Mg3ZnS3Te (Pm) by MACE-MPA-0 (machine-learned potential) => formation energy -1.15 eV per atom
hexagonal ZrTi$_{2}$C (P6$_{3}$/mmc, no. 194) by r2SCAN => formation energy -0.55 eV per atom
Rh2Pd3 (R-3m), +1.6% uniaxial strain along [1-100] by r2SCAN => volume 14.6 Å³ per atom
orthorhombic ZnAs$_{2}$ (Pna2$_{1}$, no. 33) by LAK => electron effective mass 0.48 electron masses; vs experiment: ZnAs2 (monoclinic, P21/c): electron mass 0.35 m_e
tetragonal CdSnPbSe$_{3}$ (I4mm, no. 107), keeping the PbSnZnSe$_{3}$ lattice by r2SCAN+SOC => density of states within about 0.2 eV of the Fermi level 0.053 states/eV per atom
ordered AlSe$_{0.5}$S$_{0.5}$, atomically thin sheet by r2SCAN => electron affinity 3.87 eV
hexagonal Ga$_{2}$Mo$_{2}$C (P6$_{3}$/mmc, no. 194), -1.6% axial strain in the [0001] direction by PBEsol+DMFT => largest lasting moment of a d shell in the paramagnet 0.064 μB, largest instantaneous moment of a d shell 1.738 μB, mass enhancement of the quasiparticles 1.087
2H-WTe$_{2}$, at 2 GPa by TM => calculated band gap 0.78 eV; vs experiment: WTe2 (1T' monolayer, Pmn21): band gap 0.06 eV (monolayer, film, ARPES)
hexagonal Cr$_{5}$Ge$_{3}$C (P6$_{3}$/mcm, no. 193), -2.4% axial strain in the [0001] direction by r2SCAN => density of states within about 0.4 eV of the Fermi level 0.669 states/eV per atom, spin polarisation near the Fermi level 23.66 %, largest spin moment on one atom 2.179 μB
Hf2WRu3Si3 (Amm2) by PBEsol => formation energy -0.75 eV per atom
rhombohedral AgNdSeTe (R$\bar{3}$m, no. 166) by PBEsol => volume 27.0 Å³ per atom
trigonal Ge$_{2}$ZnS$_{2}$Te (P$\bar{3}$m1, no. 164) by PBEsol => formation energy -0.24 eV per atom
orthorhombic VMg$_{2}$O$_{3}$ (Immm, no. 71) by TPSS => largest spin moment on one atom 2.375 μB
trigonal Al$_{2}$LuLaO$_{6}$ (P$\bar{3}$m1, no. 164), at 5 GPa by HSE06+BSE => refractive index at 589 nm with excitons 2.003
triclinic Cd$_{3}$PbSe$_{2}$S$_{2}$ (P1, no. 1), ordered P1 structure with 68% unlike-atom pairs by PBEsol => formation energy -0.51 eV per atom
triclinic SnZnCu$_{2}$O$_{4}$ (P1, no. 1) by HSE06 => energy relative to the C2/m order 19.70 meV/atom